MgGeSnS3 [P3m1] by PET-OMat-S (machine-learned potential) → formation energy per atom -0.64 eV/atom
RuTa3 [Fm-3m] by RPA@r2SCAN → formation energy per atom -0.22 eV/atom
Re2WS2Se4 [Cm] by rVV10 → formation energy per atom -0.35 eV/atom
TaBiO4 [I41/a] by DFT-PBEsol → formation energy per atom -2.23 eV/atom
PbCd3Se4 [Pm-3m] by DFT-HSE06 → formation energy per atom -0.56 eV/atom
Ga4In3P4As3 [R3m] by r2SCAN+SOC (remark: doubtful: it includes the strain energy of another functional's geometry) → formation energy per atom -0.41 eV/atom
Sn2S3Se [Pm] by r2SCAN+rVV10 → formation energy per atom -0.55 eV/atom
Ag2Cu3Pt [P-3m1] by DFT-PBEsol → formation energy per atom 0.03 eV/atom
Al3Ga2N5 [Imm2] by r2SCAN+rVV10 (remark: doubtful: it includes the strain energy of another functional's geometry) → formation energy per atom -1.32 eV/atom
ZrBaO3 [P63/mmc] by r2SCAN+rVV10 → formation energy per atom -3.60 eV/atom; vs measured: ZrBaO3 (Pm-3m): formation enthalpy -1780 kJ/mol, or -3.689 eV/atom (298 K, Barin's thermochemical tables)
GaIn3Se4I4 [P1] by r2SCAN+D3(BJ) → formation energy per atom -0.77 eV/atom
In2CS [P-4m2] by PET-OMAD-S+D3(BJ) (machine-learned potential) → formation energy per atom 0.17 eV/atom
RhLaSi [P4/nmm] by BEEF-vdW → formation energy per atom -0.92 eV/atom
GaAl4N2As3 [I-4m2] by DFT-PBEsol → formation energy per atom -0.50 eV/atom
BaLa2O3 [P-3m1] by AM05 → formation energy per atom -2.84 eV/atom
NbZrGeS6 [P3m1] by r2SCAN+rVV10 → formation energy per atom -1.14 eV/atom
AlWC2 [P3m1] by optB88-vdW → formation energy per atom 0.19 eV/atom
PbGe3 [C2/m] by DFT-r2SCAN → formation energy per atom 0.18 eV/atom
BaLiSH [P4/nmm] by DFT-r2SCAN → formation energy per atom -1.34 eV/atom
Al2Se5 [I4/m] by AM05 → formation energy per atom -0.54 eV/atom
MnCaAs [P4/nmm] by BEEF-vdW → formation energy per atom -0.58 eV/atom
In3AlSbAs3 [Cm] by vdW-DF → formation energy per atom -0.29 eV/atom
KHI2 [C2/c] by DFT-r2SCAN → formation energy per atom -0.93 eV/atom
LiNbO3-type SnZnO3 [R3c] by r2SCAN+D3(BJ) → formation energy per atom -1.79 eV/atom